Calculated properties

SrPbO2 (P21/m) by rev-vdW-DF2 -> volume 19.6 Å³ per atom
Ba₂MgCl₆ (P6̄2m, #189) by r2SCAN+rVV10 -> volume 25.0 Å³ per atom
BiInTeSe2 (P63mc), no spin by HSE06+D3 -> volume 27.3 Å³ per atom
Rb₂TeI₂Cl₄ (C2/m, #12) by r²SCAN -> volume 36.5 Å³ per atom
TiRh5Ir4 (R-3m) by r²SCAN -> volume 14.0 Å³ per atom
CaNi₂Ga₃ (P6/mmm, #191) by r²SCAN -> volume 15.8 Å³ per atom
Na₂LiAlF₆ (P2₁/c, #14) by PBE0 -> volume 10.6 Å³ per atom; vs experiment: volume 10.63 Å³/atom (293 K, diffraction)
Li2Ni2Si (I41/amd) by r²SCAN -> volume 12.7 Å³ per atom
CaZnNBr (Cmcm, #63) by r²SCAN -> volume 21.8 Å³ per atom
InNbS₂ (R3̄m, #166) by r²SCAN -> volume 21.5 Å³ per atom
Li3HS (P4/mbm) by r2SCAN+rVV10 -> volume 10.9 Å³ per atom
RbSm₂CuSe₄ (Cmcm, #63) by r²SCAN -> volume 27.5 Å³ per atom; vs experiment: volume 27.01 Å³/atom (diffraction)
LiAgNb2O6 (R3) by r2SCAN+rVV10 -> volume 11.5 Å³ per atom
rhabdophane-type samarium(III) phosphate by r²SCAN -> volume 15.0 Å³ per atom; vs experiment: SmPO4 (P21/c): volume 11.76 Å³/atom (diffraction)
Sr₂Rh₅B₄ (Fmmm, #69) by r²SCAN -> volume 14.3 Å³ per atom; vs experiment: volume 14.64 Å³/atom (diffraction)
ScAu₄ (I4/m, #87) by r²SCAN -> volume 17.7 Å³ per atom
InOCl (Pmmn) by vdW-DF3-opt2 -> volume 19.6 Å³ per atom
B2 thorium monoselenide by r2SCAN+rVV10 -> volume 24.3 Å³ per atom; vs experiment: ThSe (Fm-3m): volume 25.19 Å³/atom (diffraction)
Ag₂ZnCl₄ (Pmn2₁, #31) by r2SCAN+rVV10 -> volume 23.9 Å³ per atom
Ra₂IBrF₂ (P4mm, #99) by r²SCAN -> volume 29.9 Å³ per atom
BaSrO2 (R-3m) by HSE06+D3 -> volume 18.4 Å³ per atom
LiMgPdAl (F4̄3m, #216) by r²SCAN -> volume 15.2 Å³ per atom
sodium vanadium trioxide (NaVO₃) (Pc, #7) by r²SCAN -> volume 11.3 Å³ per atom; vs experiment: NaVO3 (Cc): volume 13.74 Å³/atom (diffraction)
K2NiS2 (Immm) by r2SCAN+rVV10 -> volume 22.2 Å³ per atom
ScAlCO (R-3m) by r²SCAN -> volume 11.8 Å³ per atom; vs experiment: volume 11.55 Å³/atom (293 K, diffraction)
AcPdBi (P63mc) by PBEsol -> volume 27.6 Å³ per atom
K₂RhCl₅·H₂O (Pnma, #62) by r2SCAN+rVV10 -> volume 19.9 Å³ per atom
TiIr₂Zn (Fm3̄m, #225) by r²SCAN -> volume 14.1 Å³ per atom
MgCd₂MoO₆ (R3, #146) by r²SCAN -> volume 11.6 Å³ per atom
WI2F6 (Fmmm) by optB86b-vdW -> volume 21.2 Å³ per atom
cadmium orthosilicate (Cd₂SiO₄) (I4̄2m, #121) by r²SCAN -> volume 15.3 Å³ per atom
Mg₂OsH₆ (R3̄, #148) by r2SCANh -> volume 8.1 Å³ per atom